DFT results

## Ta<sub>3</sub>TiLiN<sub>5</sub> in No. 63, (112) face
r²SCAN results
surface energy: 2.34 J/m²

## Ca3(PO4)2 in R-3
r²SCAN results
magnetic moment: 0.00 μB per atom

## Cr<sub>4</sub>Sr<sub>3</sub>P<sub>4</sub> in No. 139
r2SCAN+rVV10 results
magnetic moment: 0.00 μB per atom

## Ac3SnC in Pm-3m
r2SCAN+rVV10 results
density: 8.43 g/cm³
energy above competing phases: 82 meV/atom
cohesive energy: 4.95 eV/atom
states at Fermi level: 0.50 per eV per atom

## Ca2MgPd2 in Immm
r²SCAN results
volume: 22.6 Å³ per atom

## Hf2Sn2N in P-3m1
r²SCAN results
density: 10.00 g/cm³
cohesive energy: 5.56 eV/atom
states at Fermi level: 0.333 per eV per atom

## Cs<sub>6</sub>K<sub>6</sub>Ge<sub>8</sub>Ta<sub>6</sub>Si<sub>4</sub>O<sub>45</sub> in No. 1
HSE results
computed band gap: 4.75 eV

## GaNi<sub>4</sub>Si<sub>7</sub> in No. 215, (221) face, spin-restricted
GGA-PBEsol results
surface energy: 1.42 J/m²

## G-phase Ni<sub>16</sub>Sc<sub>6</sub>Ge<sub>7</sub>
r²SCAN results
formation energy: -0.60 eV per atom

## Pd<sub>5</sub>YLaSi<sub>2</sub> in No. 123
r²SCAN results
magnetic moment: 0.00 μB per atom

## AgAc<sub>2</sub>LiO<sub>4</sub> in No. 123
r²SCAN results
formation energy: -2.60 eV per atom

## Ca$_2$Nd$_2$FeNb$_3$O$_{14}$ in P2/c, No. 13
r2SCAN+U results
shear modulus: 94 GPa
Young's modulus: 238 GPa

## CaSn(PO4)2 in C2/m
DD-RSH-CAM with spin-orbit coupling results
computed band gap: 7.96 eV

## Ta<sub>6</sub>Mg<sub>4</sub>GeC<sub>8</sub> in No. 10
r²SCAN results
formation energy: -0.37 eV per atom

## Ga<sub>18</sub>La<sub>6</sub>Ca<sub>6</sub>GeO<sub>6</sub>S<sub>35</sub> in No. 1
HSE results
computed band gap: 1.86 eV

## Zr<sub>3</sub>SrN<sub>4</sub> in No. 166, (0001) face
r²SCAN results
work function: 3.15 eV

## BeZnS<sub>2</sub> in No. 92
r²SCAN results
density: 3.27 g/cm³
energy above competing phases: 68 meV/atom
cohesive energy: 3.83 eV/atom

## FeBaO<sub>4</sub> in No. 62
r2SCAN+U results
formation energy: -1.72 eV per atom

## Pd<sub>10</sub>Ni<sub>8</sub>Ti<sub>4</sub>ScLu in No. 123, Vac<sub>Ti</sub><sup>0</sup>
r²SCAN results
change of the net moment by a vacancy: 3.58 μB

## SrGeO<sub>3</sub> in No. 221
r2SCAN (on a learned potential's structures, which DFT didn't relax again where its forces were small, with any size correction from that potential's own relaxations) results
migration barrier for interstitial Cu along the easiest path: 1.00 eV

## Cu<sub>2</sub>Se in No. 164
GGA-PBEsol results
volume: 16.2 Å³ per atom
lab value: Cu2Se (F-43m): volume 16.60 Å³/atom (diffraction)

## Hg<sub>3</sub>Re<sub>4</sub>Nb<sub>2</sub>Ti<sub>4</sub> in No. 139
r²SCAN results
computed band gap: 0.00 eV

## TlFe(CO3)(SeO3) in R-3
r2SCAN+U+rVV10 results
formation energy: -1.28 eV per atom

## K3Ca12Bi4Se3Br9 in R32
r²SCAN results
volume: 31.7 Å³ per atom

## VCrO<sub>2</sub>F<sub>6</sub> in No. 8
r2SCAN+rVV10 results
formation energy: -2.64 eV per atom

## NaZrNbSi2As2 in I4mm, no spin
r²SCAN results
density: 5.11 g/cm³
cohesive energy: 4.73 eV/atom
states at Fermi level: 0.269 per eV per atom

## Al<sub>4</sub>Zn<sub>4</sub>Mg<sub>3</sub>Cu<sub>5</sub>LiSe<sub>16</sub> in No. 1, (010) face
r²SCAN results
remark: may be polar
surface energy: 0.49 J/m²

## RbCu9HgMnSb4S13 in P1
HSE results
largest atomic moment: 4.25 μB
magnetisation: 0.09 T

## ZrZn<sub>2</sub>K<sub>2</sub>S<sub>5</sub> in No. 36
r²SCAN results
magnetic moment: 0.00 μB per atom

## CuNi<sub>3</sub>Mg<sub>2</sub> in No. 166, (10-11) face, spin-restricted
r²SCAN results
surface energy: 1.72 J/m²

## B-Ta<sub>2</sub>O<sub>5</sub> in No. 15
r2SCAN+rVV10 results
shear modulus: 79 GPa
Young's modulus: 199 GPa
lab value: Ta2O5 (phase not stated): shear modulus 58 GPa (effective C44 of textured sputtered film, surface acoustic waves), Young's modulus 119 GPa (film, e-beam deposited on Co-Cr substrate)

## Au3Ti8N6 in R3m, (0001) surface
r²SCAN results
surface energy: 0.96 J/m²